DFT results

[DFT-PBE] Sn2CO6 in C222, at a pressure of 6 GPa: calculated electronic band gap = 1.6 eV
[DFT-PBE] Ca2GaVO6 in P21/c, on the lattice of Ca2InVO6: calculated electronic band gap = 0.6 eV
[HSE06@PBE] tetragonal perovskite potassium metaniobate: calculated electronic band gap = 3.5 eV
[DFT-PBEsol] TaWCN in Pmm2, -2% (001) biaxial strain: calculated electronic band gap = 0.0 eV
[HSE03] KBiTi2O6 in P4/mmm: calculated electronic band gap = 3.1 eV; vs measured: K0.5Bi0.5TiO3 (alloy, P4mm): optical gap = 3.01 eV (ceramic, direct, (αhν)^2 plot, UV-visible Tauc plot)
[optB86b-vdW] SrPbTi2O6 in I4mm: calculated electronic band gap = 2.1 eV; vs measured: Pb0.5Sr0.5TiO3 (alloy): optical gap = 3.55 eV (film)
[DFT-PBEsol] ZnO in F-43m: calculated electronic band gap = 0.6 eV; vs measured: band gap = 3.27 eV (zinc blende)
[HSE03] InGaAlAs3 in P3m1, in the unit cell of InGaAlP3: calculated electronic band gap = 1.4 eV
[LAK] ordered In0.25Al0.75As0.75Sb0.25 in Ima2: calculated electronic band gap = 1.2 eV
[HSE03] ordered Sn0.5Si1.5Ge3Pb in P31m, (0001) in-plane biaxial strain of -2.4%, no out-of-plane cell relaxation: calculated electronic band gap = 0.0 eV
[HSE03] rock-salt MgSe in Fm-3m: calculated electronic band gap = 2.5 eV; vs measured: MgSe (zincblende, F-43m): band gap = 4.0 eV
[HSEsol] zirconium(IV) selenide, isolated sheet, in the unit cell of VSe2: calculated electronic band gap = 0.0 eV
[GLLB-SC] Mo2S3Se in P21/m: calculated electronic band gap = 1.3 eV; vs measured: Mo2S3Se (alloy, P63/mmc): optical gap = 1.79 eV (1 layer, photoluminescence)
[PBE0@PBE] Au2S in Pn-3m: calculated electronic band gap = 3.6 eV
[DFT-r2SCAN] Ba2RuNbO6 in P4/mmm, at a pressure of 7.5 GPa: calculated electronic band gap = 0.0 eV
[HSE06+D3(BJ)] ringwoodite (dimagnesium silicate), +3.6% shear deformation between [001] and [110]: calculated electronic band gap = 6.5 eV; vs measured: unstrained Mg2SiO4 (forsterite, Pnma): band gap = 8.7 eV (300 K, normal-incidence specular reflectance)